{"formula": "cubic Cu2Se", "sg": "Fm-3m, No. 225", "xc": "PW91", "volume per atom [Å³/atom]": 17, "measured": "Cu2Se (F-43m): volume = 16.60 Å³/atom (diffraction)"}